## tetragonal Ga2PSb (P-4m2)
PBE+D3(BJ) results
computed VBM–CBM gap: 0.30 eV

## NbRu (P4/mmm)
PBEsol results
elastic constant C13: 208.3 GPa
elastic constant C33: 351.7 GPa
elastic constant C44: 54.42 GPa
Hill-averaged Poisson ratio: 0.389
aggregate compressional wave velocity VP: 5.702 km s⁻¹
transverse sound velocity vt of the polycrystalline aggregate: 2.428 km s⁻¹

## trigonal Sb3TeSe2 (P-3m1)
HSE06 results
remark: doubtful: the gap is so narrow that the bands may be crossed or inverted
computed minimum vertical band gap: 0.107 eV

## monoclinic ScLuAl2Se6 (P2_1/c)
SCAN results
V/N: 23.2 A^3/atom

## cubic Ba2CaWO6 (Fm-3m), -1.6% isotropic strain within the (001) plane
PET-MAD-S 1.6 (machine-learned potential) results
E(ε) − E(0): 7.043 meV atom⁻¹
⟨σ∥⟩ (tension positive): -4.887 GPa

## hexagonal Hg2SSe (P6_3mc)
SevenNet-l3i5 (machine-learned potential) results
remark: without LO-TO splitting
maximum zone-center phonon frequency (no LO-TO splitting): 236 cm⁻¹

## MnFeP2 (Pmc21)
AM05 results
average DOS within approximately ±0.4 eV of the Fermi level: 0.746 states/eV per atom
spin polarisation in the vicinity of the Fermi level: -21.83 %
highest spin moment of any atom: 0.580 Bohr magnetons

## TaRuP2 (Pmm2)
PET-MAD-S 1.6 (machine-learned potential) results
formation enthalpy: -0.63 eV per atom

## karrooite (MgTi2O5)
r²SCAN results
a-axis lattice constant: 3.738 angstrom
lattice parameter b: 9.728 angstrom
unit cell dimension c: 10.00 angstrom
ρ: 3.652 g/cc
mean distance to the closest neighbouring atom: 1.891 angstrom
shortest O–neighbor distance in the first coordination shell: 1.811 angstrom
experiment: a = 3.745, b = 9.728, c = 9.99 Å (diffraction, on the paper's own axes), density = 3.66 g/cm³ (theoretical full density)

## hexagonal MoSiC2 (P6_3mc), +2% isotropic strain within the (0001) plane
PW91 results
V/N: 12.1 A^3/atom

## SnWTe4 (P-6m2)
LDA results
average DOS within approximately ±0.2 eV of the Fermi level: 0.394 states/eV per atom

## tetragonal YTaO4 (P-4m2), P = 3 GPa
PBE results
hole effective mass (harmonic mean over directions): 1.391 m0